Simulation summary

Calculations on MgCaAl4O8 (space group F-43m) with MACE-MPA-0 (machine-learned potential) yield a bulk modulus of 167 GPa.

With PET-OMat-S+D3(BJ) (machine-learned potential), we obtain for SrTe2 (space group Pa-3) a bulk modulus of 26 GPa.

Calculations on RuGe (space group P2_13) (on the lattice of RuSi) with MACE-MPA-0 (machine-learned potential) yield a bulk modulus of 337 GPa.

With PET-MAD-S 1.6 (machine-learned potential), we obtain for SnSi2Ge3 (space group Cc) a bulk modulus of 68 GPa.

Calculations on fluorite-type tin(IV) oxide with PBEsol yield a bulk modulus of 196 GPa. Measurements on SnO2 (cassiterite, P42/mnm) find a bulk modulus of 200 GPa (isothermal).

Calculations on InLiO (space group P4/mmm) with PBEsol yield a bulk modulus of 78 GPa.

With SevenNet-l3i5 (machine-learned potential), we obtain for rocksalt columbium carbide (space group Fm-3m) a bulk modulus of 297 GPa. Experiment gives NbC (Fm-3m) a bulk modulus of 281 GPa (powder, synchrotron X-ray diffraction in a diamond anvil cell to 38 GPa).

With MACE-MPA-0 (machine-learned potential), we obtain for CsCl-type SiRu (space group Pm-3m) a bulk modulus of 308 GPa.

With PET-OMat-S (machine-learned potential), we obtain for SnGePb3 (space group Cm) a bulk modulus of 30 GPa.

Calculations on Pb3CdTe4 (space group R-3m) with GFN1-xTB (tight binding) yield a bulk modulus of 77 GPa.

Calculations on PdFe2Pt4Ni5 (space group Pmm2) with MACE-MPA-0 (machine-learned potential) yield a bulk modulus of 210 GPa.

With MACE-MPA-0 (machine-learned potential), we obtain for S (space group Pmma) (remark: doubtful: it relaxed to a cell whose proportions differ from the given one's by over 8%) a bulk modulus of 20 GPa. As measured, S (orthorhombic, Fddd) has a bulk modulus of 7.7 GPa.

Calculations on zirconium(IV) silicate (space group Cmmm) with PBEsol yield a bulk modulus of 248 GPa. When ZrSiO4 (phase not stated) is measured, the bulk modulus is 228 GPa.

Calculations on HfSSe (space group P3m1) with MACE-MPA-0+D3(BJ) (machine-learned potential) yield a bulk modulus of 36 GPa.

Calculations on Rh2As (space group Fm-3m) with optB86b-vdW yield a bulk modulus of 204 GPa.

Calculations on Cs2WI6 (space group Fm-3m) with MACE-MPA-0 (machine-learned potential) yield a bulk modulus of 6 GPa.